compound	space group	method	remark	result	measured
spinel mercury chromium sulfide	-	r2SCAN+D3	D3 may have made this false; without LO-TO splitting	highest optical phonon frequency at Γ 392 cm^-1	-
orthorhombic perovskite thulium orthoferrite	-	r2SCAN+rVV10	-	V/N 10.8 Å^3/atom	volume = 11.10 Å³/atom (diffraction)
ZB indium(III) arsenide	-	r2SCAN+D4	-	longitudinal wave velocity vl 4.19 km/s; S-wave velocity VS 2.28 km/s; Debye temperature 246 K	longitudinal speed of sound = 4.35 km/s, transverse speed of sound = 2.35 km/s, Debye temperature = 249 K (sphalerite, 0 K)
rhombohedral cesium germanium trichloride	R3m, no. 160	HSE06+D3	-	calculated energy gap 2.47 eV	-